{"compound": "SiGe", "space_group": "P3m1", "method": "DFT-LDA", "atomic volume [Å³/atom]": 21}
{"compound": "SrCrO2", "space_group": "P4/mmm", "method": "r²SCAN", "remark": "not the ground state; doubtful", "atomic volume [Å³/atom]": 14}
{"compound": "C4O2Se4", "space_group": "P2_1/c", "method": "HSE06+D3", "atomic volume [Å³/atom]": 20}
{"compound": "Mg4In3Ga", "space_group": "P4/mmm", "method": "AM05", "atomic volume [Å³/atom]": 22}
{"compound": "C40 chromium disilicide", "system": "uniaxial strain ∥ [11-20]: -2%", "method": "HSE", "atomic volume [Å³/atom]": 11, "lab value": "unstrained CrSi2 (P6422): volume = 12.02 Å³/atom (diffraction)"}
{"compound": "Cs2KHS2O8", "space_group": "C2/m", "method": "MACE-MPA-0 (machine-learned potential)", "atomic volume [Å³/atom]": 18}
{"compound": "In3AlN3Sb", "space_group": "P3m1", "method": "r²SCAN", "atomic volume [Å³/atom]": 18}
{"compound": "γ-glycine (C2H5NO2)", "system": "pressure: 2 GPa", "method": "r²SCAN+D3(BJ)", "atomic volume [Å³/atom]": 7, "lab value": "C2H5NO2 (P32) at ambient pressure: volume = 7.79 Å³/atom (173 K, diffraction)"}
{"compound": "Cs2CrF4", "space_group": "I4/mmm", "method": "MACE-MPA-0 (machine-learned potential)", "remark": "not the ground state", "atomic volume [Å³/atom]": 21}
{"compound": "Sn2Cu5S7", "space_group": "C2", "method": "WC", "atomic volume [Å³/atom]": 19, "lab value": "volume = 19.59 Å³/atom (293 K, diffraction)"}
{"compound": "Au2ZnSiSe4", "space_group": "Pmn2_1", "method": "MACE-MPA-0+D3(BJ) (machine-learned potential)", "atomic volume [Å³/atom]": 23}
{"compound": "tetradymite-type Sb2SeTe2", "space_group": "R-3m", "system": "-3% biaxial strain in the (11-20) plane", "method": "vdW-DF-cx", "atomic volume [Å³/atom]": 30, "lab value": "unstrained Sb2SeTe2 (R-3m): volume = 30.32 Å³/atom (302 K, diffraction)"}
{"compound": "Cu3Se2", "space_group": "R32", "system": "pressure: 12 GPa", "method": "GGA-PBEsol", "atomic volume [Å³/atom]": 15, "lab value": "Cu3Se2 (P-421m) at ambient pressure: volume = 17.54 Å³/atom (diffraction)"}
{"compound": "InCo2AsP", "space_group": "Fmm2", "method": "MACE-MPA-0 (machine-learned potential)", "remark": "doubtful: it relaxed to a cell whose proportions differ from the given one's by over 8%", "atomic volume [Å³/atom]": 15}
{"compound": "stannite-type Cu2CdSnTe4", "system": "+2.4% equibiaxial strain in (110)", "method": "MACE-MPA-0 (machine-learned potential)", "atomic volume [Å³/atom]": 32}
{"compound": "KNaZn3O4", "space_group": "Cm", "system": "+0.75% equibiaxial strain in (001)", "method": "MACE-MPA-0 (machine-learned potential)", "atomic volume [Å³/atom]": 14}
{"compound": "CsAgC2", "space_group": "P4_2/mmc", "method": "HSE", "atomic volume [Å³/atom]": 31}
{"compound": "Cs2K2CdAsP", "space_group": "R-3m", "system": "R-3m order with 100% unlike pairs", "method": "HSE", "atomic volume [Å³/atom]": 43}
{"compound": "CuGe2As3", "space_group": "Cc", "system": "at 1 GPa", "method": "MACE-MPA-0 (machine-learned potential)", "atomic volume [Å³/atom]": 22}
{"compound": "Nb5CrMn6", "space_group": "Immm", "method": "GGA-PBEsol", "atomic volume [Å³/atom]": 13}
{"compound": "In2BN3", "space_group": "P3m1", "method": "GGA-PBEsol", "atomic volume [Å³/atom]": 12}
{"compound": "VMoCl6", "space_group": "R-3", "method": "HSE", "atomic volume [Å³/atom]": 22}
{"compound": "Sr2Mn2CP2", "space_group": "C2/m", "method": "PET-OMat-S (machine-learned potential)", "atomic volume [Å³/atom]": 18}
{"compound": "CoRuAg14", "space_group": "Cmmm", "method": "GGA-PBEsol", "atomic volume [Å³/atom]": 16}
{"compound": "La3Rh4Ge4", "space_group": "Immm", "system": "-1.5% equibiaxial strain in (001)", "method": "PET-OMAD-S (machine-learned potential)", "atomic volume [Å³/atom]": 20}
{"compound": "Ag2HgGeSe2Te2", "space_group": "Ama2", "method": "PET-OMAD-S (machine-learned potential)", "atomic volume [Å³/atom]": 29}
{"compound": "B2 iron monoaluminide", "system": "+0.8% equibiaxial strain in (111)", "method": "rev-vdW-DF2", "atomic volume [Å³/atom]": 12, "lab value": "unstrained FeAl (Pm-3m): volume = 12.32 Å³/atom (diffraction)"}
{"compound": "V5Cr3", "space_group": "P4/mmm", "system": "uniaxial strain ∥ [110]: +1%", "method": "r²SCAN", "atomic volume [Å³/atom]": 12}
{"compound": "Ta4Ir", "space_group": "I4/m", "method": "r²SCAN", "atomic volume [Å³/atom]": 17}
{"compound": "KBrI6", "space_group": "R-3m", "method": "GGA-PBEsol", "atomic volume [Å³/atom]": 46}
{"compound": "Pb2Hg6Se4Te3S", "space_group": "Fmm2", "method": "PET-OMat-S (machine-learned potential)", "atomic volume [Å³/atom]": 35}
{"compound": "HfSbTe4", "space_group": "P-3m1", "system": "C2/m ordering, 0% unlike pairs", "method": "rev-vdW-DF2", "atomic volume [Å³/atom]": 32}